compound	space group	method	cell volume per atom [Å3/atom]	expt.
Y2BiGaO6	Cmc21, No. 36	r²SCAN	13.9	-
BaSc2Se4	Cmcm, No. 63	r²SCAN	26.0	-
ThMnPN	P4/nmm	r²SCAN+rVV10	17.8	-
Ni2BeH	I-4m2, No. 119	r²SCAN	7.7	-
Mg2SbH	R-3m, No. 166	r²SCAN	26.1	-
K2TiSe3	Cmcm, No. 63	HSEsol	29.3	-
NaAlGe2As4	I-4, No. 82	r²SCAN	24.6	-
Pt4TeSe3	P-42m, No. 111	r²SCAN	22.9	-
MgVO(PO4)	C2/c, No. 15	r²SCAN	10.9	-
antifluorite rubidium telluride	Fm-3m, No. 225	r²SCAN+rVV10	50.7	-
LiAgFeF6	C2/c, No. 15	r²SCAN	12.1	-
Mn2P	P-62m	GGA-PBEsol	11.1	volume = 12.26 Å³/atom (diffraction)